First-principles data

At the HSE06 hybrid DFT level, Ge2SnS2Se (space group Cm) (remark: doubtful: it relaxed to a cell whose proportions differ from the given one's by over 8%) shows a volume per atom of 23.3 Å³/atom.

At the DFT-LDA level, Na2PdClBr3 (space group Amm2) shows a volume per atom of 24.4 Å³/atom.

At the BEEF-vdW level, Pd3Si (space group No. 12) shows a volume per atom of 15.0 Å³/atom.

According to HSE06 hybrid DFT, ordered BaMg1.5Zn0.5 (space group No. 166) has a volume per atom of 32.4 Å³/atom.

At the r2SCAN meta-GGA level, TiV2Ga3 (space group No. 65) (uniaxial strain ε = +1.2% along [010]) shows a volume per atom of 14.3 Å³/atom.

According to mBEEF, Ga2S2Te (space group No. 109) has a volume per atom of 27.0 Å³/atom.

According to r2SCAN+rVV10, ordered Hf1.5Ti1.5Fe2Ni (space group No. 139) has a volume per atom of 14.1 Å³/atom.

According to PET-OMat-S (machine-learned potential), CaAl2Si2-type BaCd2As2 (space group P-3m1) (at 0.5 GPa) has a volume per atom of 28.1 Å³/atom.

According to AM05, Mo2Pd5Ir (space group No. 38) has a volume per atom of 14.4 Å³/atom.

According to DFT (PBEsol), CdCo3Al2 (space group P4/mmm) has a volume per atom of 12.2 Å³/atom.

According to HSE06 hybrid DFT, Ta2W2Ru (space group No. 139) has a volume per atom of 16.1 Å³/atom.

According to mBEEF, L12 Mn3Pt (space group Pm-3m) has a volume per atom of 15.2 Å³/atom. As measured, it has a volume of 14.08 Å³/atom (diffraction).

According to WC, SrLaAu2Sn2 (space group No. 12) has a volume per atom of 26.3 Å³/atom.

According to r2SCAN meta-GGA, Ru3ZnSiGe (space group No. 139) has a volume per atom of 13.1 Å³/atom.

At the r2SCAN meta-GGA level, ordered HfGeSe0.5S0.5 (space group No. 99) shows a volume per atom of 18.1 Å³/atom.

At the DFT-LDA level, K2Mg2AsSb (space group P4mm) shows a volume per atom of 27.5 Å³/atom.

At the rVV10 level, Ca3At2I4 (space group No. 2) shows a volume per atom of 41.1 Å³/atom.

At the DFT-LDA level, Ca2PbSb2 (space group No. 71) shows a volume per atom of 28.3 Å³/atom.

According to N12, stannite Cu2CdSiTe4 has a volume per atom of 27.5 Å³/atom.

According to HISS, Sr2N2Cl (space group No. 15) ((001) plane strained biaxially by -2%) has a volume per atom of 19.2 Å³/atom.

At the DFT (PBEsol) level, CaFe2Al3 (space group No. 123) (remark: doubtful: it relaxed to a cell whose proportions differ from the given one's by over 8%) shows a volume per atom of 14.9 Å³/atom.

At the r2SCAN meta-GGA level, ordered In0.2Ga0.8As (space group No. 160) shows a volume per atom of 23.9 Å³/atom.

According to r2SCAN meta-GGA, WRu2Cu (space group No. 225) has a volume per atom of 13.7 Å³/atom.

According to DFT-LDA, AuSnAs (space group No. 156) has a volume per atom of 20.9 Å³/atom.

According to DFT-LDA, NbSnS2Se2 (space group P-6m2) (at 2 GPa) has a volume per atom of 19.9 Å³/atom.

At the PET-OMAD-S (machine-learned potential) level, CuAlSeS (space group No. 6) shows a volume per atom of 23.4 Å³/atom.

According to r2SCAN+SOC, Sn3Be3Se4Te2 (space group No. 156) has a volume per atom of 29.1 Å³/atom.

At the CHGNet 0.3.0+D3(BJ) (machine-learned potential) level, 4H-SnS2 (space group No. 186) shows a volume per atom of 22.5 Å³/atom.

At the r2SCAN meta-GGA level, SrSeO4 (space group I41/amd) shows a volume per atom of 15.5 Å³/atom. As measured, SrSeO4 (P21/c) has a volume of 14.52 Å³/atom (diffraction).

According to PET-MAD-S 1.6 (machine-learned potential), TiPdGeSi (space group No. 31) has a volume per atom of 16.0 Å³/atom.

At the HSE06 hybrid DFT level, IrRu3 (space group No. 194) shows a volume per atom of 13.4 Å³/atom.

At the HSE06 hybrid DFT level, TaNb3AsBi3 (space group Pmm2) (-2.4% uniaxial strain along [010]) shows a volume per atom of 21.1 Å³/atom.